Simulation summary

Q: What does vdW-DF-cx give for ordered Mg₀.₅Zn₀.₅Se (#156) (under biaxial strain of +0.8% in the (0001) plane) (remark: without LO-TO splitting)?
A: The highest phonon wavenumber at q = 0 (without LO–TO splitting) is 297 cm⁻¹.

Q: What does EAM (force field) give for PtCu2Al2 (R3m) (remark: doubtful: it relaxed to a cell whose proportions differ from the given one's by over 8%; without LO-TO splitting)?
A: The highest phonon wavenumber at q = 0 (without LO–TO splitting) is 283 cm⁻¹.

Task: estimate the PET-OMat-S (machine-learned potential) result for zinc blende iron mononitride (#216) (uniaxial [110] strain of +1.6%) (remark: without LO-TO splitting).
Answer: highest phonon wavenumber at q = 0 (without LO–TO splitting) 609 cm⁻¹

Task: estimate the PW91 result for hexagonal diamond silicon (uniaxial [11̄00] strain of +1%) (remark: without LO-TO splitting).
Answer: highest phonon wavenumber at q = 0 (without LO–TO splitting) 497 cm⁻¹
Experiment gives unstrained Si (4-layer polytype, P63/mmc) a highest zone-centre phonon of 516 cm⁻¹ (powder, Raman at room temperature).

Q: What does PET-OMat-S (machine-learned potential) give for Ta5NbC2N4 (Cm) (remark: without LO-TO splitting)?
A: The highest phonon wavenumber at q = 0 (without LO–TO splitting) is 754 cm⁻¹.

Q: What does DFT-r2SCAN give for ordered Sc₀.₇₅In₀.₂₅N (#221) (at 5 GPa) (remark: without LO-TO splitting)?
A: The highest phonon wavenumber at q = 0 (without LO–TO splitting) is 564 cm⁻¹.

Q: What does GFN1-xTB (tight binding) give for ordered Ge₀.₂₅Si₀.₇₅ (#10) (under biaxial strain of -0.8% in the (100) plane) (remark: without LO-TO splitting)?
A: The highest phonon wavenumber at q = 0 (without LO–TO splitting) is 450 cm⁻¹.
In experiments on Ge0.25Si0.75 (diamond-type random alloy, Fd-3m), the highest zone-centre phonon is 502 cm⁻¹ (film, 300 K, Raman scattering).

Q: What does DFT (LDA) give for La2LuAlO6 (R-3) (remark: without LO-TO splitting)?
A: The highest phonon wavenumber at q = 0 (without LO–TO splitting) is 720 cm⁻¹.

Task: estimate the SevenNet-l3i5 (machine-learned potential) result for ordered In₀.₄Ga₀.₆Sb (#160) (remark: without LO-TO splitting).
Answer: highest phonon wavenumber at q = 0 (without LO–TO splitting) 176 cm⁻¹

Task: estimate the MACE-MPA-0 (machine-learned potential) result for Ge₅Si₄Zr (#160) (remark: without LO-TO splitting).
Answer: highest phonon wavenumber at q = 0 (without LO–TO splitting) 415 cm⁻¹

Task: estimate the DFT-PBE result for cubic indium nitride (under biaxial strain of -3% in the (001) plane) (remark: without LO-TO splitting).
Answer: highest phonon wavenumber at q = 0 (without LO–TO splitting) 466 cm⁻¹
In the lab, InN (F-43m) shows a highest zone-centre phonon of 457 cm⁻¹ (film, Raman scattering).

Q: What does GFN1-xTB (tight binding) give for gallium arsenide (uniaxial [001] strain of -2%) (remark: without LO-TO splitting)?
A: The highest phonon wavenumber at q = 0 (without LO–TO splitting) is 216 cm⁻¹.
As measured, unstrained GaAs (F-43m) has a highest zone-centre phonon of 269.1 cm⁻¹ (polycrystal, 295 K, micro-Raman).